Computed values

DFT-PBEsol predicts that K2Li4BiAs (space group Pmm2) has a hole mass (harmonic mean over directions) of 0.202 m_e, a shear modulus (Hill average) of 11.51 GPa, a Young's modulus (Hill average) of 28.54 GPa, a highest zone-centre vibration of the computed cell of 422.4 cm⁻¹, an energy of mixing from KLi2Bi and KLi2As in the Pmmn structure of 11.19 meV/atom and a Poisson's ratio (Hill average) of 0.239. AM05 predicts that HfS (space group I41md) has a volume of 16.5 Å³ per atom. DFT-PBEsol predicts that Rb2SeCl4Br2 (space group I4/mmm, No. 139) has a mean electronic relative permittivity of 3.938, a long-wavelength refractive index (mean over directions) of 1.984 and a birefringence (extraordinary less ordinary index) of 0.139. BEEF-vdW predicts that TiPdCuIn (space group F-43m) has a formation energy of -0.32 eV per atom. r2SCAN+D3(BJ) gives Cu2Ga4As2SeS3 (space group C2) a volume of 20.2 Å³ per atom. DFT-r2SCAN gives Ta4NbW (space group C2/m, No. 12) a lattice constant a of 10.39 Å, a lattice constant b of 3.265 Å, a lattice constant c of 6.576 Å, a density of 15.71 g/cm³, a mean distance to the nearest neighbour of 2.800 Å and a β of the conventional cell of 108.5 °. DFT (LDA) predicts that Au4CuIn (space group C2/m, No. 12) has a volume of 16.5 Å³ per atom. DFT-HSE06 predicts that LaHfPt2Ge2 (space group P-3m1, No. 164) (remark: without LO-TO splitting) has a highest zone-center phonon frequency of 220 cm⁻¹. DFT-PBEsol predicts that YNi4Cu (space group F-43m) (remark: without LO-TO splitting) has a highest zone-center phonon frequency of 352 cm⁻¹. DFT-r2SCAN gives GdCuOSe (space group P4/nmm) (+1.5% uniaxial strain along [100]) a net magnetic moment of 1.75 μB per atom. DFT-PBEsol predicts that scheelite SrWO4 (space group I41/a, No. 88) (uniaxially strained by +1.6% along [110], zero transverse strain) (remark: without LO-TO splitting) has a highest zone-center phonon frequency of 911 cm⁻¹. When unstrained SrWO4 (I41/a) is measured, the highest zone-centre phonon is 921 cm⁻¹ (room-temperature Raman scattering). HISS gives ZrPd3Si2 (space group P6/mmm, No. 191) a volume of 15.8 Å³ per atom.